{"formula": "monoclinic GeCSe4", "sg": "Cc", "case": "[100], [010] shear strain component = +2.25%", "xc": "HSE06@PBE", "calculated electronic band gap [eV]": 2.0}
{"formula": "wurtzite InSb", "sg": "P63mc", "case": "uniaxial [1-100] strain of +0.8%", "xc": "GGA-PBE", "atomic volume [Å³/atom]": 37, "experimental value": "unstrained InSb (F-43m): volume 33.98 Å³/atom (diffraction)"}